First-principles data

At the DFT-PBEsol level, In4PAs3 [P3m1] (remark: doubtful) shows a lattice thermal conductivity in the c direction at 300 K of 19.72 W m⁻¹ K⁻¹.
According to DFT-PBEsol, GaAlAs2 [P3m1] (remark: doubtful: two programs disagree under PBEsol) has a lattice thermal conductivity in the c direction at 300 K of 30.39 W m⁻¹ K⁻¹. As measured, Al0.5Ga0.5As (alloy, F-43m) has a thermal conductivity of 11 W/(m K) (alloy).
According to DFT-PBEsol, Ge5HfN8 [R-3m] (remark: doubtful: two programs disagree under PBEsol) has a lattice thermal conductivity in the c direction at 300 K of 11.02 W m⁻¹ K⁻¹.
According to DFT (r2SCAN), Sc2CF2 [P-3m1] (remark: doubtful) has a lattice thermal conductivity in the c direction at 300 K of 4.575 W m⁻¹ K⁻¹.
According to DFT-PBEsol, ZrSnO4 [I-4m2] (remark: doubtful: two programs disagree under PBEsol) has a lattice thermal conductivity in the c direction at 300 K of 10.03 W m⁻¹ K⁻¹.
At the rev-vdW-DF2 level, r-BN (under an applied pressure of 3 GPa) (remark: doubtful) shows a lattice thermal conductivity in the c direction at 300 K of 18.84 W m⁻¹ K⁻¹. Experimentally, BN (P63/mmc) at ambient pressure has a thermal conductivity of 4.8 W/(m K) (along c, 295 K, time-domain thermoreflectance).
According to DFT (r2SCAN), BeCdHg2Te4 [P-42m] (remark: doubtful) has a lattice thermal conductivity in the c direction at 300 K of 1.138 W m⁻¹ K⁻¹.
At the DFT (r2SCAN) level, AgIn3P2Se2 [P-4m2] (remark: doubtful: two programs disagree under PBEsol) shows a lattice thermal conductivity in the c direction at 300 K of 1.232 W m⁻¹ K⁻¹.
According to DFT-PBEsol, Li2HgSiSe4 [I-42m] (remark: doubtful) has a lattice thermal conductivity in the c direction at 300 K of 1.612 W m⁻¹ K⁻¹.
At the DFT-PBEsol level, Sc3In3AlN7 [R3m] (remark: doubtful) shows a lattice thermal conductivity in the c direction at 300 K of 5.806 W m⁻¹ K⁻¹.
According to DFT-PBEsol, YAlCO [P63mc] (remark: doubtful) has a lattice thermal conductivity in the c direction at 300 K of 20.23 W m⁻¹ K⁻¹.
According to DFT-PBEsol, In3Ga3P4As2 [P3m1] (remark: doubtful) has a lattice thermal conductivity in the c direction at 300 K of 9.992 W m⁻¹ K⁻¹.
According to DFT (r2SCAN), HgZn3Se3Te [P3m1] (remark: doubtful) has a lattice thermal conductivity in the c direction at 300 K of 1.250 W m⁻¹ K⁻¹.
At the rev-vdW-DF2 level, AlTe [R3m] (remark: doubtful: two programs disagree under rev-vdW-DF2) shows a lattice thermal conductivity in the c direction at 300 K of 1.639 W m⁻¹ K⁻¹.
At the r2SCAN+D3(BJ) level, 2H-WS2 [P63/mmc] (+2.25% [11-20] uniaxial strain) (remark: doubtful: two programs disagree under rev-vdW-DF2) shows a lattice thermal conductivity in the c direction at 300 K of 3.497 W m⁻¹ K⁻¹. When unstrained WS2 (P63/mmc) is measured, the thermal conductivity is 2.9 W/(m K) (along c, 295 K, frequency-domain thermoreflectance).
At the DFT-PBEsol level, CdZn3O4 [P-4m2] (remark: doubtful: two programs disagree under PBEsol) shows a lattice thermal conductivity in the c direction at 300 K of 8.503 W m⁻¹ K⁻¹.
According to DFT (r2SCAN), famatinite Cu3SbS4 (remark: doubtful) has a lattice thermal conductivity in the c direction at 300 K of 5.746 W m⁻¹ K⁻¹. In experiments on it, the thermal conductivity is 3.4 W/(m K) (polycrystal, 98% dense, 300 K, laser flash).
According to DFT (r2SCAN), MgCN2 [R-3m] (+3% [0001] uniaxial strain) (remark: doubtful) has a lattice thermal conductivity in the c direction at 300 K of 31.59 W m⁻¹ K⁻¹.
At the r2SCAN+D3(BJ) level, HfS2 [R-3m] (remark: doubtful) shows a lattice thermal conductivity in the c direction at 300 K of 2.658 W m⁻¹ K⁻¹.
At the DFT (r2SCAN) level, Ga2Al2PBi3 [P3m1] (remark: doubtful) shows a lattice thermal conductivity in the c direction at 300 K of 6.115 W m⁻¹ K⁻¹.
According to DFT-PBEsol, CuAu-ordered AlGaN2 (remark: doubtful) has a lattice thermal conductivity in the c direction at 300 K of 105.0 W m⁻¹ K⁻¹.
According to DFT (r2SCAN), SnSi3 [P-4m2] (remark: doubtful) has a lattice thermal conductivity in the c direction at 300 K of 48.36 W m⁻¹ K⁻¹.
According to rVV10, 1T-HfSe2 [P-3m1] (-1.2% biaxial strain in the (0001) plane) (remark: doubtful) has a lattice thermal conductivity in the c direction at 300 K of 1.795 W m⁻¹ K⁻¹.
According to DFT (r2SCAN), LuZnAsO [P4/nmm] (remark: doubtful: two programs disagree under PBEsol) has a lattice thermal conductivity in the c direction at 300 K of 2.386 W m⁻¹ K⁻¹.